{"compound": "Sc2InYN4", "space_group": "Cmmm", "method": "rev-vdW-DF2", "calculated smallest direct gap [eV]": 0.759}
{"compound": "BeZn3Te4", "space_group": "I-42m", "system": "-1% biaxial strain in the (001) plane", "method": "HSE06", "calculated smallest direct gap [eV]": 2.757}
{"compound": "Li2LaAlO4", "space_group": "I-42m", "method": "HSE06", "calculated smallest direct gap [eV]": 6.728}
{"compound": "PtPdSe4", "space_group": "P2_1/c", "system": "+1.5% biaxial strain in the (001) plane", "method": "M06-2X", "calculated smallest direct gap [eV]": 3.777}
{"compound": "Ga5P2Sb3", "space_group": "R3m", "method": "PBE0-1/3", "calculated smallest direct gap [eV]": 1.176, "experiment": "GaP0.40Sb0.60 (alloy, zinc blende, F-43m): band gap = 1.04 eV (film, 300 K, spectroscopic ellipsometry)"}
{"compound": "LiAlSe2", "space_group": "I4/mcm", "method": "GW (G₀W₀@HSE06)", "calculated smallest direct gap [eV]": 4.184, "experiment": "LiAlSe2 (Pna21): band gap = 3.6 eV (powder, optical band gap)"}
{"compound": "La2Se3", "space_group": "C2/m", "method": "HSE06", "calculated smallest direct gap [eV]": 2.577, "experiment": "La2Se3 (I-43d): band gap = 2.3 eV"}
{"compound": "W2CrSe4Te2", "space_group": "P3m1", "system": "-3.6% uniaxial strain along [0001], other dimensions held", "method": "HSEsol", "remark": "not the ground state; doubtful", "calculated smallest direct gap [eV]": 1.183}
{"compound": "Ba2AuAs", "space_group": "Fm-3m", "method": "PBEsol", "calculated smallest direct gap [eV]": 0.718}
{"compound": "CsRbAgSb", "space_group": "Ama2", "system": "+3% biaxial strain in the (001) plane, other dimensions held", "method": "PBEsol", "calculated smallest direct gap [eV]": 1.091}
{"compound": "BaHgSe2", "space_group": "Amm2", "system": "-1% uniaxial strain along [100]", "method": "EV93", "calculated smallest direct gap [eV]": 1.764, "experiment": "unstrained BaHgSe2 (Pmc21): band gap = 1.56 eV (optical diffuse reflectance spectroscopy)"}
{"compound": "GaAlB3N5", "space_group": "R3m", "system": "at 20 GPa", "method": "DD-r2SCANH+SOC", "calculated smallest direct gap [eV]": 5.658}
{"compound": "Cd4Zn2Se3STe2", "space_group": "C2", "method": "PBEsol", "calculated smallest direct gap [eV]": 0.450}
{"compound": "hexagonal La2O3", "system": "+2.4% biaxial strain in the (10-10) plane", "method": "mTASK", "calculated smallest direct gap [eV]": 5.843, "experiment": "La2O3 (C-form, Ia-3): optical gap = 5.6 eV (film, onset of strong absorption, UV absorption edge)"}
{"compound": "InGa6As5Sb2", "space_group": "Imm2", "system": "+1% biaxial strain in the (001) plane", "method": "HSE06", "calculated smallest direct gap [eV]": 0.497}
{"compound": "Pb2SnBr6", "space_group": "R-3m", "method": "RS-DDH", "calculated smallest direct gap [eV]": 3.539}
{"compound": "SiSe2", "space_group": "Ibam", "system": "at 4 GPa", "method": "GW (G₀W₀@HSE06)", "calculated smallest direct gap [eV]": 3.272}
{"compound": "Cu2SiS2Se", "space_group": "Imm2", "method": "LAK", "calculated smallest direct gap [eV]": 0.686}
{"compound": "RbIn4I5", "space_group": "I4/m", "method": "HSE06", "calculated smallest direct gap [eV]": 2.409}
{"compound": "HfZr2PbO8", "space_group": "I-42m", "system": "at 5 GPa", "method": "LDA", "calculated smallest direct gap [eV]": 2.274}
{"compound": "AlBN2", "space_group": "Pc", "system": "+1.5% uniaxial strain along [001]", "method": "evGW@r2SCAN", "calculated smallest direct gap [eV]": 5.131}
{"compound": "KLaSe2", "space_group": "R-3m", "system": "on the lattice of KSmSe2", "method": "HSE06", "calculated smallest direct gap [eV]": 3.258}
{"compound": "MgAg2SnSe4", "space_group": "I-42m", "system": "-0.5% biaxial strain in the (100) plane", "method": "r2SCAN", "calculated smallest direct gap [eV]": 0.455}
{"compound": "Al2BPAs2", "space_group": "P3m1", "system": "+1% biaxial strain in the (0001) plane", "method": "HSE12s", "calculated smallest direct gap [eV]": 1.021}
{"compound": "GePtS2Se2", "space_group": "Imm2", "method": "HSE06", "calculated smallest direct gap [eV]": 1.193}
{"compound": "SrCaZnN2", "space_group": "I4mm", "method": "GLLB-SC", "calculated smallest direct gap [eV]": 2.335}
{"compound": "Ba2ZnO3", "space_group": "Pnma", "method": "PBEsol", "calculated smallest direct gap [eV]": 2.631}
{"compound": "In4Se3S", "space_group": "R3m", "system": "-0.5% uniaxial strain along [11-20]", "method": "HSE06+D3(BJ)", "calculated smallest direct gap [eV]": 1.279, "energy relative to the unstrained cell [meV/atom]": 0.143, "uniaxial stress, positive in tension [GPa]": -0.333}
{"compound": "MgCdZnO3", "space_group": "P3m1", "method": "DD-r2SCANH", "calculated smallest direct gap [eV]": 2.299}
{"compound": "Mg2Cd3S4Se", "space_group": "Imm2", "system": "on the lattice of Mg2Zn3S4Se", "method": "HSE06", "calculated smallest direct gap [eV]": 3.158}
{"compound": "Sn2GeSi5", "space_group": "P-42m", "system": "+1.5% uniaxial strain along [110]", "method": "rev-vdW-DF2", "remark": "doubtful: the gap is so narrow that the bands may be crossed or inverted", "calculated smallest direct gap [eV]": 0.207}
{"compound": "VNO", "space_group": "P2_1/c", "system": "on the lattice of NbNO", "method": "B1WC", "calculated smallest direct gap [eV]": 1.389}